Calculated properties

[PBEsol] orthorhombic Cu2GeS3(110) (space group Cmc2_1), slab thickness = 11.1 Å: computed band gap = 0.7 eV [lab value: bulk Cu2GeS3 (Cc): band gap = 1.65 eV (powder, 295 K, quantum-efficiency edge)]
[HSE06] monoclinic AuPtCa4(001) (space group C2/c), slab thickness = 8.2 Å: computed band gap = 0.0 eV
[HSE06] In2Ti2O7 (space group C2/m), (110) surface, 15.6 Å film: computed band gap = 4.5 eV
[HSE06] hexagonal CrHfP (space group P-62m): computed band gap = 0.0 eV
[HSE06] monoclinic GaMg2Ba2(001) (space group C2/c), slab thickness = 11.2 Å: computed band gap = 0.0 eV
[HSE06] Pd4Cu3Al2 (space group P-3m1), (11-20) surface, 8.4 Å film: computed band gap = 0.0 eV
[LDA] KCrOsO6 (space group P312) (remark: not the ground state): computed band gap = 0.0 eV
[r2SCAN] Ta2ZrHfSi2, (100)-oriented film, thickness ≈ 8 Å, Ti substituted for the outermost Ta: computed band gap = 0.0 eV
[r2SCAN+D3(BJ)] monoclinic ordered HfSe1.5Te0.5 (space group Pm): computed band gap = 0.2 eV
[HSE06] tetragonal BiZrHf(110) (space group I4mm), slab thickness = 5.3 Å: computed band gap = 0.0 eV
[LDA] In3BiSb2S6 (space group Cm): computed band gap = 0.3 eV
[HSE06] CuAg3Cd2Ge2S2Te6 (space group P1): computed band gap = 0.7 eV
[PBE0] Cs5AuO2Te (space group P4/mmm): computed band gap = 2.9 eV
[HSE06] orthorhombic NiRhMo2(110) (space group Pmmm), slab thickness = 11.0 Å: computed band gap = 0.0 eV
[HSE06] monoclinic VSi2O6(001) (space group C2/c), slab thickness = 7.5 Å (remark: doubtful: the run may have ended in a false, metastable or unconverged electronic or spin state): computed band gap = 0.0 eV
[HSE03] cubic Zn2PtCo(110) (space group Fm-3m), slab thickness = 6.2 Å: computed band gap = 0.0 eV
[r2SCAN] Ti5In4Ga (space group P4/mmm), (110) surface, 8.3 Å film: computed band gap = 0.0 eV
[optB88-vdW] rhombohedral HgGe2S2 (space group R-3m): computed band gap = 0.5 eV
[HLE17] monoclinic ZnPt2Si (space group P2_1/m): computed band gap = 0.0 eV
[TM] tetragonal Al4La2SrBaO12 (space group I4/mmm): computed band gap = 0.0 eV
[HSE06] HfNb2Si2 (space group P4/mbm): computed band gap = 0.0 eV
[HISS] monoclinic AlCu4WTi2 (space group P2_1/m): computed band gap = 0.0 eV
[HSE06] trigonal Al4P2AsSb(11-20) (space group P3m1), slab thickness = 8.0 Å: computed band gap = 1.9 eV
[HSE06] MnP-type PdSi (space group Pnma), (110) surface, 7.3 Å film: computed band gap = 0.0 eV [lab value: bulk PdSi (B31, Pnma): band gap = 0 eV (a metal, no gap)]
[PBEsol] Zr2Te (space group C2/m): computed band gap = 0.0 eV
[HSE06] orthorhombic ZnBeSe2 (space group Pmc2_1): computed band gap = 3.6 eV
[r2SCAN] monoclinic Al2SeS2 (space group Cc): computed band gap = 2.6 eV
[HSE06] RhMnZr2, (110)-oriented film, thickness ≈ 11 Å, Ti substituted for the outermost Mn: computed band gap = 0.0 eV
[PBEsol] hexagonal Ga2Gd(11-20) (space group P6/mmm), slab thickness = 8.4 Å: computed band gap = 0.0 eV
[r2SCAN] Nb4TaAlMo2 (space group P4/mmm): computed band gap = 0.0 eV
[HISS] tetragonal Ag2NaCl3(100) (space group I4/mmm), slab thickness = 3.9 Å: computed band gap = 4.4 eV
[PBEsol] tetragonal RhTa4(110) (space group I4/m), slab thickness = 5.0 Å: computed band gap = 0.0 eV